First-principles data

## TaOBr3 (tantalum oxide tribromide) (C2/m), temperature: 300 K
r2SCAN+rVV10 results
phonon thermal conductivity in the a direction inside one 100 nm grain: 0.44 W m-1 K-1
b-axis lattice thermal conductivity of a single 100 nm grain: 7.0 W m-1 K-1
c-axis κ_ph within one 100 nm crystallite: 0.39 W m-1 K-1

## α-trisilicon tetranitride (P31c), Si 2p XPS peak, reference: silicon, in space group 227
r2SCAN results
core-level binding energy referenced to the VBM: 100.22 eV
core-level shift: 1.43 eV
core-level shift in the initial-state approximation: -0.16 eV
relaxation contribution to the binding energy shift: 1.59 eV

## S (elemental sulfur) (P3_221), positive charge carriers (holes)
r2SCAN+SOC results
(S²σ/τ)_max at T = 300 K: 14 ×10¹⁰ W/(m K² s)
(S²σ/τ)_max at T = 600 K: 24 ×10¹⁰ W/(m K² s)
(S²σ/τ)_max at T = 900 K: 29 ×10¹⁰ W/(m K² s)

## BaZrF6 (barium fluorozirconate) (Cmme), positive charge carriers (holes)
HSE06+SOC results
absolute Seebeck coefficient S(T = 600 K) at doping level N = 1e+18 cm⁻³: 792 μV/K
absolute Seebeck coefficient S(T = 600 K) at doping level N = 1e+19 cm⁻³: 593 μV/K
absolute Seebeck coefficient S(T = 600 K) at doping level N = 1e+20 cm⁻³: 396 μV/K
absolute Seebeck coefficient S(T = 600 K) at doping level N = 1e+21 cm⁻³: 207 μV/K

## Mg3Hf2ZrN6 (C2/m)
r2SCAN+SOC results
intrinsic σ/τ at 900 K: 0.0014 ×10¹⁸ per Ω m s

## Sr2MgBiSb (Cmc2_1), conduction-band electrons
r2SCAN+SOC results
remark: The undoped crystal's own electrons and holes change the coefficient by 10 μV/K or more up to 10¹⁸ per cm³ at 900 K, and the second set's often at heavier doping and lower temperature too. Those values hang on the gap, and on giving electrons and holes the same relaxation time. r2SCAN usually makes a gap too narrow. HSE06 gives these bands a gap of 0.88 eV
(S²σ/τ)_max at T = 300 K: 4.5 ×10¹⁰ W/(m K² s)
(S²σ/τ)_max at T = 600 K: 13 ×10¹⁰ W/(m K² s)
(S²σ/τ)_max at T = 900 K: 23 ×10¹⁰ W/(m K² s)

## θ-copper dialuminide
r2SCAN results
room-temperature resistivity: 5.6 uOhm cm
observed: resistivity 6.5 μΩ cm (295 K)

## Mg2GeO4 (Fd-3m)
r2SCAN results
thermal expansion contribution to the band gap temperature coefficient at 300 K: -0.17 meV/K
thermal-expansion term of the zero-point band-gap renormalisation: -79 meV
ΔE_g(300 K) from thermal expansion (incl. zero-point): -104 meV

## Ag2CuAsS4 (I-4)
r2SCAN+SOC results
remark: The undoped crystal's own electrons and holes change the coefficient by 10 μV/K or more up to 10¹⁸ per cm³ at 600 K and up to 10¹⁹ at 900 K, and the second set's often at heavier doping and lower temperature too. Those values, of which some even have their sign reversed, hang on the gap, and on giving electrons and holes the same relaxation time. r2SCAN usually makes a gap too narrow. HSE06 gives these bands a gap of 1.34 eV
σ_a/τ (undoped, 300 K): 3.8e-05 ×10¹⁸ per Ω m s
σ_a/τ (undoped, 600 K): 0.027 ×10¹⁸ per Ω m s
σ_a/τ (undoped, 900 K): 0.30 ×10¹⁸ per Ω m s
σ_c/τ (undoped, 300 K): 4.1e-05 ×10¹⁸ per Ω m s
σ_c/τ (undoped, 600 K): 0.029 ×10¹⁸ per Ω m s
σ_c/τ (undoped, 900 K): 0.28 ×10¹⁸ per Ω m s

## ScRu3C (Pm-3m)
r2SCAN results
dω_max/dP: 5.5 cm-1/GPa
mode Grüneisen parameter of the highest-frequency phonon: 2.65
γ_min for phonon modes with ω ≥ 50 cm-1: 1.5
elastic bulk modulus: 252 GPa

## TbPd2Ge2 (I4/mmm)
r2SCAN results
percent expansion of the a axis for 1% volume expansion: 0.41
% change in c per 1% change in cell volume: 0.18

## Ca2BiO2(AsO4) (Cmc21)
r2SCAN results
remark: signs depend on the cell's orientation
Pockels coefficient r13: 1.21 pm/V
Pockels coefficient r23: 0.68 pm/V
Pockels coefficient r51: 0.53 pm/V
Pockels coefficient r33: -0.52 pm/V
Pockels coefficient r42: 0.51 pm/V